Simulation summary

At the PBEsol level, GaB4As3PSb (P1) (+1% biaxial strain in the (100) plane) shows a volume of 15.7 Å^3/atom.
At the r2SCAN level, Zn3Mg4O7 (R-3m) (R-3m ordering, 43% unlike pairs) shows a volume of 9.5 Å^3/atom.
According to rev-vdW-DF2, MoF6 (P-31m) (at a pressure of 2 GPa) (remark: doubtful: two programs disagree under rev-vdW-DF2) has a volume of 13.0 Å^3/atom. Experimentally, MoF6 (Pnma) at ambient pressure has a volume of 14.16 Å³/atom (diffraction).
According to PET-MAD-S 1.6 (machine-learned potential), TiV4C5 (R-3m) (at a pressure of 1.5 GPa) has a volume of 9.1 Å^3/atom.
At the r2SCAN level, IrAg2PbF8 (P2/m) shows a volume of 14.7 Å^3/atom.
At the OFR2 level, Mg2BaGe2 (I4/mmm) shows a volume of 24.1 Å^3/atom. Experimentally, it has a volume of 24.71 Å³/atom (diffraction).
At the SevenNet-l3i5 (machine-learned potential) level, ordered LuSc3Sb0.5As3.5 (Imm2) shows a volume of 22.0 Å^3/atom.
At the r2SCAN level, TiSiP (P4/nmm) (+1.5% [110] uniaxial strain) shows a volume of 14.9 Å^3/atom.
At the PBEsol level, La2SbSe (Fd-3m) (+2.4% biaxial strain in the (001) plane) shows a volume of 31.7 Å^3/atom.
At the HSE06 level, Cs2Ag2ZrSe4 (P1) shows a volume of 34.9 Å^3/atom.
According to r2SCAN, Be4CdS3Te2 (Imm2) has a volume of 19.5 Å^3/atom.
According to PBEsol, Au2KAs (Cmcm) has a volume of 27.9 Å^3/atom.
According to HSE06, IrMg2O4 (P2/m) has a volume of 10.5 Å^3/atom.
According to PET-MAD-S 1.6 (machine-learned potential), WTa7 (Cmmm) (-1% [100] uniaxial strain) has a volume of 17.8 Å^3/atom.
At the r2SCAN level, Al6AgPtRu2 (Amm2) shows a volume of 14.3 Å^3/atom.
According to r2SCAN+rVV10, Hf4Te3SeH4I4 (R3m) has a volume of 22.3 Å^3/atom.
At the PBEsol level, Ti3Ca4O10 (I4/mmm) (at a pressure of 10 GPa) shows a volume of 11.1 Å^3/atom.
At the rVV10 level, ReTiV2S8 (Pm) shows a volume of 18.2 Å^3/atom.
At the optB88-vdW level, Al4Co3Pt (P4/mmm) shows a volume of 12.5 Å^3/atom.
At the PET-OMAD-S (machine-learned potential) level, ordered RbO4I0.5Br0.5 (I-4m2) (at a pressure of 2.5 GPa) shows a volume of 17.7 Å^3/atom.
At the MACE-MPA-0 (machine-learned potential) level, PtPd5As (P4/mmm) shows a volume of 16.0 Å^3/atom.
At the MS2 level, Sc2Sr2O5 (P4/mmm) shows a volume of 14.6 Å^3/atom.
At the HISS level, Ni4PtFeMn4 (P4mm) (biaxially strained by +0.8% in the (001) plane) shows a volume of 13.4 Å^3/atom.
According to r2SCAN, alpha-SrSiO3 (+2.4% [010] uniaxial strain) has a volume of 15.1 Å^3/atom. In the lab, unstrained SrSiO3 (C2/c) shows a volume of 14.87 Å³/atom (293 K, diffraction).
According to SevenNet-0 (machine-learned potential), CuLi3F6 (R3) has a volume of 10.1 Å^3/atom.
According to MS0, ZnY2Sb4 (P-4m2) has a volume of 25.9 Å^3/atom.
According to EAM (force field), Pb2Mg (Pnma) has a volume of 27.2 Å^3/atom.
At the PBEsol level, HgIr7 (Fm-3m) shows a volume of 14.7 Å^3/atom.
At the HSE06+D3(BJ) level, C5H5Br2N (Pca2_1) (at a pressure of 3 GPa) shows a volume of 11.2 Å^3/atom. In experiments on C5H5Br2N (Pca21) at ambient pressure, the volume is 13.58 Å³/atom (297 K, diffraction).
According to r2SCAN+D3(BJ), epsilon-Ti2N (P42/mnm) has a volume of 12.1 Å^3/atom. When it is measured, the volume is 12.37 Å³/atom (diffraction).
According to AM05, AuAl8 (I4/mmm) has a volume of 16.0 Å^3/atom.
According to r2SCAN, Ni3B2 (Immm) (-2% [001] uniaxial strain) has a volume of 8.3 Å^3/atom.